First-principles data

Task: estimate the r2SCAN result for Mn2ScO4 in Imma.
Answer: density ρ 4.47 g/cc, energy above the convex hull of competing phases 41 meV per atom and cohesion energy 5.77 eV per atom

Q: What does HSE06, as a correction to r2SCAN+rVV10 give for the (10-10) surface plane of wurtzite gallium mononitride in P6₃mc?
A: The ionisation potential at the HSE06 level is 6.42 eV and the HSE06 electron affinity of the most stable surface is 3.05 eV.
Experimentally, the (10-10) surface of GaN (P63mc) has an electron affinity of 4.06 eV ((10-10) face, scanning tunnelling spectroscopy in vacuum). Experimentally, GaN (P63mc) has an ionisation energy of 7.5 eV (p-type; sum of electron affinity and band gap).